First-principles data

Q: What does revTPSS give for FeCo<sub>2</sub>Si (Fm-3m, cubic)?
A: The lattice constant a is 5.557 Å.
Measurements on it find a = 5.64 Å (Heusler).

Task: estimate the r²SCAN0 result for zinc-blende aluminum nitride.
Answer: lattice constant a 4.347 Å
Measurements on it find a = 4.38 Å (zincblende).

Task: estimate the rev-vdW-DF2 result for Cu<sub>2</sub>PbO<sub>2</sub> (C2/c, monoclinic).
Answer: lattice constant a 8.170 Å, lattice constant b 8.351 Å, lattice constant c 6.077 Å and cell angle β 132.66 degrees
In the lab, it shows a = 8.223, b = 8.289, c = 6.015 Å (diffraction, on the paper's own axes).

Task: estimate the revTPSS result for CuBa<sub>2</sub>TeO<sub>6</sub> (C2/m, monoclinic).
Answer: lattice constant a 10.230 Å, lattice constant b 5.720 Å, lattice constant c 10.205 Å and cell angle β 108.17 degrees

Task: estimate the rev-vdW-DF2 result for sodium trititanate (P2<sub>1</sub>/m, monoclinic).
Answer: lattice constant a 8.580 Å, lattice constant b 3.797 Å, lattice constant c 9.154 Å and cell angle β 101.78 degrees

Task: estimate the optB86b-vdW result for sylvanite (AuAgTe<sub>4</sub>).
Answer: lattice constant a 8.934 Å, lattice constant b 4.440 Å, lattice constant c 10.220 Å and cell angle β 124.32 degrees
When it is measured, b = 4.478 Å (X-ray structure refinement, on the paper's own axes).

Task: estimate the HSE06 hybrid DFT result for LiCa3OsO6 (R-3c).
Answer: lattice constant a 9.264 Å and lattice constant c 10.736 Å
Experimentally, it has a = 9.274, c = 10.78 Å (290 K, diffraction).

Task: estimate the rev-vdW-DF2 result for CuSiO3·H2O (R-3).
Answer: lattice constant a 14.663 Å and lattice constant c 7.798 Å
As measured, it has a = 14.69, c = 7.85 Å.